Computed values

tetragonal copper disulfide (CuS$_2$) (P-42$_1$m) was studied in r2SCAN+rVV10, where its volume equals 18.1 Å³ per atom. Measurements on CuS2 (P21) find a volume of 15.46 Å³/atom (293 K, diffraction).
monoclinic Th$_3$Pd$_2$Ge$_4$ (C2/m) was studied in r²SCAN, where its formation energy equals -0.92 eV per atom.
Ba9H2F16 (I4/mmm) was studied in r2SCAN+rVV10, where its holes' least distance to the next band, among the states near their edge equals 0.87 eV, its hole mass in the lightest direction equals 3.88 mₑ, its distance from the holes' edge to the other spin's equals 0.00 eV and its holes' distance to the next band at their edge equals 1.26 eV.
Within r2SCAN+rVV10, tetragonal Zn$_4$GaSbSe$_8$ (P-4) is found to have a volume of 24.1 Å³ per atom.